At the HSE06+D3 level, C8H18N2S4 (C2/m, monoclinic) shows a unit cell dimension a of 14.42 Å, a lattice parameter b of 7.380 Å, a cell parameter along the c axis of 6.690 Å, a D_calc of 1.267 g/cm³, an average nearest-neighbour interatomic distance of 1.183 Å and a β angle of the conventional unit cell of 95.38 °.
At the HSE06 level, K2LiGaF6 (Fm-3m) (at 2.5 GPa) shows a unit cell dimension a of 7.890 Å, a D_calc of 3.635 g/cm³, an average nearest-neighbour interatomic distance of 2.092 Å, a d_min(Li–first shell) of 2.046 Å, a longest Li bond length in the first coordination shell of 2.046 Å and a volumetric change of -4.278 %. Experimentally, K2LiGaF6 (Fm-3m) at ambient pressure has a = 7.97 Å (powder X-ray diffraction).
At the HSE06+D3 level, CCl2F2 (Fdd2) (at 3 GPa) shows a unit cell dimension a of 9.729 Å, a lattice parameter b of 14.15 Å, a cell parameter along the c axis of 4.817 Å, a D_calc of 2.422 g/cm³, an average nearest-neighbour interatomic distance of 1.497 Å and a d_min(Cl–first shell) of 1.729 Å. In experiments on CCl2F2 (Fdd2), a = 10.168, b = 14.964, c = 5.1 Å (1.5 K, powder neutron diffraction, on the paper's own axes).
At the HSE06+D3 level, GeF4 (C2/c, monoclinic) shows a unit cell dimension a of 9.187 Å, a lattice parameter b of 4.478 Å, a cell parameter along the c axis of 8.562 Å, a D_calc of 3.147 g/cm³, an average nearest-neighbour interatomic distance of 1.690 Å and a β angle of the conventional unit cell of 117.1 °. Experiment gives GeF4 (I-43m) a density of 3.148 g/cm³ (solid).
At the r2SCAN level, Fe6O (P-31m, trigonal) shows a unit cell dimension a of 4.573 Å, a cell parameter along the c axis of 4.468 Å, a D_calc of 7.204 g/cm³ and an average nearest-neighbour interatomic distance of 1.990 Å.
At the rVV10 level, PdSe2 (P21/c, monoclinic) (-1% biaxial strain parallel to (010)) shows a unit cell dimension a of 4.212 Å, a lattice parameter b of 5.934 Å, a cell parameter along the c axis of 5.982 Å, a D_calc of 6.524 g/cm³, an average nearest-neighbour interatomic distance of 2.471 Å and a d_min(Pd–first shell) of 2.503 Å. In the lab, unstrained PdSe2 (distorted pyrite-type orthorhombic, Pbca) shows a density of 6.77 g/cm³.
At the r2SCAN level, Ni15CoFe4 (P4/mmm, tetragonal) shows a unit cell dimension a of 3.502 Å, a cell parameter along the c axis of 17.64 Å, a D_calc of 8.928 g/cm³, an average nearest-neighbour interatomic distance of 2.476 Å, a d_min(Ni–first shell) of 2.476 Å and a longest Ni bond length in the first coordination shell of 2.488 Å.
According to HSE06+D3, O (P42/mnm, tetragonal) (under an applied pressure of 6 GPa) has a unit cell dimension a of 4.027 Å, a cell parameter along the c axis of 3.125 Å, a D_calc of 2.098 g/cm³, an average nearest-neighbour interatomic distance of 1.205 Å, a d_min(O–first shell) of 1.205 Å and a longest O bond length in the first coordination shell of 1.205 Å. Experimentally, O (solid) at ambient pressure has a density of 1.568 g/cm³ (0 K).